monoclinic In2Ge2O7 by HSE => computed max. energy gap near EF 3.829 eV, computed energy gap between occupied and unoccupied states 3.829 eV; vs experimental value: band gap 4.43 eV
scheelite-type YVO4, P at the O position, 1 in 16 by r2SCAN-L => computed max. energy gap near EF 0.751 eV, computed energy gap between occupied and unoccupied states 0.751 eV; vs experimental value: undoped YVO4 (I41/amd): band gap 3.8 eV
Ag6 Mn6 Na6 S1 Te11 in P31m by r2SCAN+rVV10 (remark: not the ground state) => computed max. energy gap near EF 0.810 eV, computed energy gap between occupied and unoccupied states 0.810 eV
Bi2STeI2, sheet by HISS => computed max. energy gap near EF 2.190 eV, computed energy gap between occupied and unoccupied states 2.190 eV
Ag1 K2 Sb1 in Cmcm, Zn at the Ag position, 1 in 8 by DFT-LDA => computed max. energy gap near EF 0.997 eV, computed energy gap between occupied and unoccupied states 0.000 eV
S2 Te5 Zn7 in R3m, neutral Zn-site vacancy (site 3 of 7), 42-atom cell by HSE (remark: doubtful: the run may have ended in a false, metastable or unconverged electronic or spin state) => computed max. energy gap near EF 0.631 eV, computed energy gap between occupied and unoccupied states 0.000 eV
Br6 Ca1 Cs1 In1 in P312, K at the Cs position, 1 in 6 by r²SCAN => computed max. energy gap near EF 3.391 eV, computed energy gap between occupied and unoccupied states 3.391 eV
sodalite-type Cd4Al6O12S, neutral Al on the Cd site, 46-atom cell by HSE => computed max. energy gap near EF 3.812 eV, computed energy gap between occupied and unoccupied states 0.000 eV
SbS2 in C2/m by GW (G₀W₀@r2SCAN) => computed max. energy gap near EF 1.620 eV, computed energy gap between occupied and unoccupied states 1.620 eV
In1 Sc1 Se3 Zn1 in Cmcm by r²SCAN => computed max. energy gap near EF 1.414 eV, computed energy gap between occupied and unoccupied states 1.414 eV
B1 F5 Zn1 in C2/c, Ag at the Zn position, 1 in 4 by HSE => computed max. energy gap near EF 4.178 eV, computed energy gap between occupied and unoccupied states 3.150 eV, net magnetic moment of the simulation cell (spin only) 1 Bohr magnetons, maximum local spin moment 0.652 Bohr magnetons
Cd4 Pb1 S3 Se2 in C2/m, I at the Se position, 1 in 10 by AM05 (remark: doubtful: the k-points may have missed a band edge, or a crossing of bands) => computed max. energy gap near EF 0.410 eV, computed energy gap between occupied and unoccupied states 0.000 eV
C3NH5Br, I at the Br position in a sheet, 16.7% I by TASK => computed max. energy gap near EF 4.278 eV, computed energy gap between occupied and unoccupied states 4.278 eV
rock-salt InN in Fm-3m, Co substituting for In, 1 in 16 by MS0 => computed max. energy gap near EF 0.276 eV, computed energy gap between occupied and unoccupied states 0.276 eV; vs experimental value: undoped InN (phase not stated): band gap 0.7 eV (approximate, revised value)
MgBi2O6 in P42/mnm, Zn substituting for Mg, 1 in 4 by r2SCAN0 => computed max. energy gap near EF 2.212 eV, computed energy gap between occupied and unoccupied states 2.212 eV; vs experimental value: MgBi2O6 (P42/mnm): optical gap 1.8 eV (at an unstated temperature, on a degenerate n-type polycrystal)
Y4Al4O11 in Pm, neutral Al vacancy (5-fold site), 38-atom cell by r²SCAN => computed max. energy gap near EF 2.011 eV, computed energy gap between occupied and unoccupied states 1.200 eV
Cd2SeTe in Pmm2 by CAM-B3LYP => computed max. energy gap near EF 3.642 eV, computed energy gap between occupied and unoccupied states 3.642 eV
Ruddlesden–Popper Ba3Sn2O7 by AM05 => computed max. energy gap near EF 1.707 eV, computed energy gap between occupied and unoccupied states 1.707 eV
trirutile MgTa2O6 by DFT-LDA => computed max. energy gap near EF 2.728 eV, computed energy gap between occupied and unoccupied states 2.728 eV; vs experimental value: optical gap 4.28 eV (at an unstated temperature, from the absorption edge in transmission, on a single crystal)
CsInBr3 in R-3, neutral Br vacancy, 30-atom cell by r²SCAN => computed max. energy gap near EF 0.386 eV, computed energy gap between occupied and unoccupied states 0.000 eV
H4 Mn2 O9 P2 S1 in P1, middle pair by HSE (remark: not the ground state; doubtful) => computed max. energy gap near EF 2.208 eV
ordered SnSe1.5Te0.5 in Pm, neutral Te on the Sn site (next to 5 Se and 1 Te), 24-atom cell by HSE06+D3(BJ) => computed max. energy gap near EF 0.445 eV, computed energy gap between occupied and unoccupied states 0.445 eV
Ba1 Co1 H6 K1 in F-43m by HSE => computed max. energy gap near EF 4.293 eV, computed energy gap between occupied and unoccupied states 4.293 eV
Ge1 O8 Zr3 in I-42m, neutral Ge on the Zr site (4-fold site), 24-atom cell by AM05 => computed max. energy gap near EF 3.748 eV, computed energy gap between occupied and unoccupied states 3.748 eV
Pb1 S4 Zn3 in P-43m, Sb at the Pb position, 1 in 4 by PBEsol+U => computed max. energy gap near EF 0.693 eV, computed energy gap between occupied and unoccupied states 0.000 eV
In1 Sb1 Se5 Sn2 in P21, Bi at the Sn position (2-fold site), 1 in 8 by HSE => computed max. energy gap near EF 0.830 eV, computed energy gap between occupied and unoccupied states 0.000 eV
Cd5 Te7 Zn2 in R3m by r2SCAN0 => computed max. energy gap near EF 2.523 eV, computed energy gap between occupied and unoccupied states 2.523 eV
Al1 Li1 Se2 in I-42d, Ge at the Al position, 10% Ge by evGW0@r2SCAN => computed max. energy gap near EF 2.054 eV, computed energy gap between occupied and unoccupied states 1.479 eV; vs experimental value: undoped Al1 Li1 Se2 (Pna21): band gap 3.6 eV (powder, optical band gap)
Au1 K1 Mg1 Se2 in P2/c by RS-DDH => computed max. energy gap near EF 3.614 eV, computed energy gap between occupied and unoccupied states 3.614 eV
Ba2MgUO6 in Fm-3m by GGA-PBEsol => computed max. energy gap near EF 2.115 eV, computed energy gap between occupied and unoccupied states 2.115 eV
Bi1 F1 Sr1 Zn1 in P4/nmm, Si at the Bi position, 1 in 8 by HSE => computed max. energy gap near EF 0.407 eV, computed energy gap between occupied and unoccupied states 0.000 eV
Cd2 Hg5 Te7 in I-4m2, neutral Te-site vacancy (site 2 of 4), 28-atom cell by LC-ωPBE => computed max. energy gap near EF 4.753 eV, computed energy gap between occupied and unoccupied states 4.753 eV